Crystal	Symmetry	Functional	Mean atomic volume [Å³/atom]	expt.
C49 HfSi2	Cmcm	DFT-PBE	16.4	volume 16.23 Å³/atom (diffraction)
α-cristobalite SiO2	P43212, #96	DFT-PBEsol	14.9	volume 14.40 Å³/atom (338 K, diffraction)
Na3LiH4	Pm-3m, #221	PET-OMAD-S (machine-learned potential)	12.5	-
CoPtGeSi	P21, #4	DFT-PBE	14.2	-
high-temperature tetragonal NbPO5	-	LAK	12.3	NbPO5 (P4/n): volume 11.97 Å³/atom (298 K, diffraction)
zinc-blende SiGe	-	MS2	21.4	-
MgSb2O6	P42/mnm	PET-OMat-S (machine-learned potential)	11.7	volume 10.97 Å³/atom (diffraction)
Ga2AlAs3	Pm	DFT-PBEsol	23.0	-
Ba3TiO5	I4/mcm, #140	SevenNet-0 (machine-learned potential)	18.4	-
GaAlAs2	R3m	DFT-r2SCAN	22.8	-
Ge4TeS3	R3m	MACE-MPA-0 (machine-learned potential)	25.5	-
SrZrTe6	Amm2, #38	PBE+D3(BJ)	29.0	-
In3Ga2AlN6	Cm	GFN1-xTB (tight binding)	14.7	-
ScGeSbTe4	F222	DFT-PBEsol	29.4	-
Nb3B2	P4/mbm, #127	MACE-MPA-0 (machine-learned potential)	12.8	-
CdMgAlGa3O8	R3m	DFT-PBEsol	10.7	-